Crystal, Symmetry, System, Functional, Result, measured
cubic ordered Ca₀.₅Sr₀.₅SnO₃, "Fm3̄m, #225", -, MACE-MPA-0+D3(BJ) (machine-learned potential), Debye temperature (elastic) 546.7 K, -
zinc-blende GaP, F-43m, -, HSE06@PBE, computed electronic band gap 2.3 eV, "band gap 2.35 eV (an indirect gap, at 1.3 K)"
trigonal In₂AlAsSb₂, "P3m1, #156", biaxially strained by -1.6% in the (0001) plane, PBEsol, cell parameter a 4.343 angstrom; lattice parameter c 10.98 angstrom; ρ_calc 5.323 g/cm³; average nearest-neighbor distance 2.663 angstrom; shortest As–neighbor distance in the first coordination shell 2.591 angstrom; longest As–X distance (X = first-shell neighbor) 2.643 angstrom, -
orthorhombic LaHfNO₂, "I2₁2₁2₁, #24", -, MACE-MPA-0 (machine-learned potential), atomic volume 14 A^3/atom, -